Computed values

HfCl₄ (hafnium tetrachloride) [P2/c], -2% isotropic strain within the (001) plane
functional: rev-vdW-DF2
lattice constant a: 6.162 Å
lattice constant b: 7.205 Å
lattice constant c: 6.195 Å
density: 4.053 g/cm³
mean distance to the nearest neighbour: 2.379 Å
shortest distance from Cl to its first shell of neighbours: 2.311 Å
observed: HfCl4 (P2/c): a = 6.327, b = 7.377, c = 6.2 Å (diffraction, on the paper's own axes); unstrained HfCl4 (P2/c): density 3.9 g/cm³

Co2Pt2Ni [Imm2], -0.75% biaxial strain in the (001) plane
functional: PBEsol
lattice constant a: 2.614 Å
lattice constant b: 3.534 Å
lattice constant c: 13.42 Å
density: 15.19 g/cm³
mean distance to the nearest neighbour: 2.459 Å
shortest distance from Ni to its first shell of neighbours: 2.367 Å

Ta₃Hf₂Cr₃C₈ [P2/m], [001] axis strained uniaxially by +3%
functional: PBEsol
lattice constant a: 5.337 Å
lattice constant b: 3.095 Å
lattice constant c: 10.31 Å
density: 11.42 g/cm³
mean distance to the nearest neighbour: 2.141 Å
shortest distance from Ta to its first shell of neighbours: 2.193 Å

Au₂MnMg [Fm3̄m]
functional: PBEsol
lattice constant a: 6.390 Å
density: 12.05 g/cm³
mean distance to the nearest neighbour: 2.767 Å

Ir₅Ni [Cmmm], +2% isotropic strain within the (001) plane
functional: r2SCAN
lattice constant a: 3.891 Å
lattice constant b: 11.67 Å
lattice constant c: 3.716 Å
density: 20.06 g/cm³
mean distance to the nearest neighbour: 2.668 Å
shortest distance from Ir to its first shell of neighbours: 2.654 Å

Co₁₂MoTaTi₂ [Fmm2], at 2.5 gigapascals
functional: PBEsol
lattice constant a: 8.040 Å
lattice constant b: 10.04 Å
lattice constant c: 8.860 Å
density: 10.03 g/cm³
mean distance to the nearest neighbour: 2.447 Å
shortest distance from Ti to its first shell of neighbours: 2.500 Å

SnSe [I4/m]
functional: HSE06
lattice constant a: 11.87 Å
lattice constant c: 3.923 Å
density: 4.749 g/cm³
mean distance to the nearest neighbour: 2.704 Å
shortest distance from Sn to its first shell of neighbours: 2.704 Å
longest distance from Sn to its first shell of neighbours: 3.273 Å
observed: SnSe (Pnma): density 6.179 g/cm³

Ni₅Fe₂Mn [Cmmm]
functional: PBEsol
lattice constant a: 4.965 Å
lattice constant b: 6.985 Å
lattice constant c: 4.984 Å
density: 8.841 g/cm³
mean distance to the nearest neighbour: 2.471 Å

Ti₈SiC₃ [R3̄m]
functional: r2SCAN
lattice constant a: 6.186 Å
lattice constant c: 16.13 Å
density: 4.167 g/cm³
mean distance to the nearest neighbour: 2.138 Å
shortest distance from C to its first shell of neighbours: 2.107 Å
longest distance from C to its first shell of neighbours: 2.157 Å

MnNiZn6 [I4/mmm], at 12 GPa
functional: r2SCAN
lattice constant a: 5.220 Å
lattice constant c: 7.127 Å
density: 8.650 g/cm³
mean distance to the nearest neighbour: 2.565 Å
shortest distance from Zn to its first shell of neighbours: 2.565 Å
longest distance from Zn to its first shell of neighbours: 2.610 Å

W₃Ta₂ [R3̄m], [0001] axis strained uniaxially by -1.5%
functional: r2SCAN
lattice constant a: 4.573 Å
lattice constant c: 13.72 Å
density: 18.32 g/cm³
mean distance to the nearest neighbour: 2.733 Å
shortest distance from Ta to its first shell of neighbours: 2.737 Å
longest distance from Ta to its first shell of neighbours: 2.808 Å

PdMoTiHf [P4mm], +1.2% isotropic strain within the (001) plane
functional: r2SCAN
lattice constant a: 3.288 Å
lattice constant c: 6.329 Å
density: 10.40 g/cm³
mean distance to the nearest neighbour: 2.781 Å
shortest distance from Hf to its first shell of neighbours: 2.841 Å
longest distance from Hf to its first shell of neighbours: 3.288 Å

Zn₃CdMg₃O₇ [R3m]
functional: r2SCAN
lattice constant a: 3.260 Å
lattice constant c: 56.70 Å
density: 4.710 g/cm³
mean distance to the nearest neighbour: 1.979 Å

Nb₃Ta₃HfC₇ [R3m], at 2.5 gigapascals
functional: r2SCAN
lattice constant a: 3.171 Å
lattice constant c: 54.36 Å
density: 11.41 g/cm³
mean distance to the nearest neighbour: 2.231 Å
shortest distance from Ta to its first shell of neighbours: 2.216 Å
longest distance from Ta to its first shell of neighbours: 2.242 Å

Mo₃W₄ [R3̄m]
functional: r2SCAN
lattice constant a: 4.471 Å
lattice constant c: 19.16 Å
density: 15.37 g/cm³
mean distance to the nearest neighbour: 2.736 Å

Al₅W₂Ti [P4/mmm], [110] axis strained uniaxially by +1%
functional: r2SCAN
lattice constant a: 3.889 Å
lattice constant c: 8.053 Å
density: 7.503 g/cm³
mean distance to the nearest neighbour: 2.737 Å
shortest distance from Ti to its first shell of neighbours: 2.737 Å
longest distance from Ti to its first shell of neighbours: 2.802 Å